Calculated properties

crystal & symmetry & method & result & expt. \\
\hline
Pb$_{3}$S$_{2}$Se & Cmcm & LDA & calculated smallest direct gap 0.280 eV & - \\
SrO (strontium oxide) & P4$_{2}$/mnm & PET-OMAD-S (machine-learned potential) & volume 22 Å³ per atom & SrO (Fm-3m): volume 17.19 Å³/atom (298 K, diffraction) \\